First-principles data

| compound | space group | system | theory | remark | result | measured |
|---|---|---|---|---|---|---|
| SiGe | Pmna | -3% biaxial strain in the (001) plane, other dimensions held | r2SCAN | - | elastic strain energy 26.58 meV/atom; mean biaxial stress (tension positive) -6.948 GPa | - |
| Zn₈S₅Se₃ | P3m1 | -2% (0001) biaxial strain | PBEsol | - | hole effective mass mh* harmonically averaged over directions 0.384 mₑ; elastic strain energy 8.149 meV/atom; mean biaxial stress (tension positive) -3.123 GPa | - |
| Nb₆PtAl | P4̄m2 | - | PET-OMat-S (machine-learned potential) | - | wavenumber of the lowest-lying optical phonon at the Brillouin zone centre (negative if imaginary) 68.62 cm-1 | - |
| LiNbO3-type manganese metastannate | - | - | r2SCAN | - | calculated band gap 0.3 eV | - |
| bcc iron | - | - | WC | - | net spin moment 2.2 μB/atom | saturation moment per atom 2.22 μB (magnetization) |
| HfZr₂S₆ | - | atomically thin sheet, uniaxial strain of +1.5% in the sheet plane, transverse to the shortest primitive vector | PBEsol | - | a 3.611 Å; lattice constant b 19.08 Å; mean distance to the closest neighbouring atom 2.540 Å; distance between the outermost atomic planes 2.888 Å; minimum first-shell distance around Hf 2.531 Å; d_max from Hf to its first coordination shell 2.536 Å | - |
| NaHZnP2O7 | P-1 | -3% uniaxial strain along [100] | PBE | - | a 6.392 Å; lattice constant b 6.729 Å; unit-cell edge length c 6.953 Å; density 3.212 g/cc; mean distance to the closest neighbouring atom 1.564 Å; minimum first-shell distance around Na 2.358 Å | - |
| WMoSe₄ | - | atomically thin sheet, +3% in-plane biaxial strain | PBE | - | electron effective mass 0.37 mₑ | - |
| CaNi₄O₈ | R3̄m | -1.2% (0001) biaxial strain | PBE | - | cell volume per atom 12 Å^3/atom | - |
| TaNbCo6 | Fm-3m | - | MACE-MPA-0 (machine-learned potential) | - | GH 112.8 GPa; Hill-averaged Young's modulus 292.2 GPa; C11 340.9 GPa; C12 186.8 GPa; C44 145.6 GPa; Poisson's ratio (Voigt–Reuss–Hill average) 0.295 | - |
| LiHg3 | P63/mmc | +3.6% biaxial strain in the (0001) plane, other dimensions held | r2SCAN | - | density of states within about 0.2 eV of the Fermi energy 0.299 states/eV per atom | - |
| CdZn2Te3 | C2221 | +1.5% biaxial strain in the (100) plane | bond-order (force field) | - | cell volume per atom 30 Å^3/atom | - |
| V3Ge | P63/mmc | - | LDA | doubtful: it includes the strain energy of another functional's geometry | formation energy per atom -0.2 eV atom⁻¹ | V3Ge (cubic, Pm-3n): formation enthalpy -0.3659 eV/atom (298 K) |
| Ba₂OsGaO₆ | Fm3̄m | - | LAK | not the ground state; doubtful: a missing or small moment may come from starting with too little spin, or none | largest local spin magnetic moment μ_spin 0.000 Bohr magnetons | - |
| In₂MnFeO₆ | P6̄m2 | - | CHGNet 0.3.0 (machine-learned potential) | - | wavenumber of the lowest-lying optical phonon at the Brillouin zone centre (negative if imaginary) 67.90 cm-1 | - |
| Sr₂HfSnO₆ | P4/mcc | - | r2SCAN | - | density 7.017 g/cc; mean distance to the closest neighbouring atom 2.171 Å; a 5.707 Å; unit-cell edge length c 8.260 Å | - |